Calculated properties

hexagonal-diamond Ge (P63/mmc), +1.5% uniaxial strain along [1-100] by r2SCAN meta-GGA → lattice parameter a 4.036 Å, c lattice constant 6.584 Å, density 5.242 g cm⁻³, mean NN distance 2.458 Å, shortest Ge nearest-neighbour distance 2.458 Å, d_max from Ge to its first coordination shell 2.469 Å [measured: Ge (P63/mmc): a = 3.986, c = 6.577 Å (nanostructure, synchrotron X-ray diffraction); unstrained Ge (α, Fd-3m): density 5.32 g/cm³]
monoclinic Ba2Cu3AgO4 (C2/m, No. 12), 4.5 GPa by HSE06 hybrid DFT → lattice parameter a 11.50 Å, lattice parameter b 5.558 Å, c lattice constant 5.706 Å, density 6.550 g cm⁻³, mean NN distance 1.987 Å, shortest Ba nearest-neighbour distance 2.530 Å
trigonal YAlN2 (P3m1, No. 156), uniaxial strain ε = +1.5% along [1-100] by r2SCAN meta-GGA → lattice parameter a 3.500 Å, c lattice constant 5.450 Å, density 4.171 g cm⁻³, mean NN distance 1.977 Å, shortest Al nearest-neighbour distance 1.849 Å, d_max from Al to its first coordination shell 2.094 Å
monoclinic La3PSe2 (C2/m, No. 12) by r2SCAN meta-GGA → lattice parameter a 7.444 Å, lattice parameter b 12.99 Å, c lattice constant 4.292 Å, density 5.930 g cm⁻³, mean NN distance 3.001 Å, Se–neighbour distance averaged over the 6 closest atoms 3.079 Å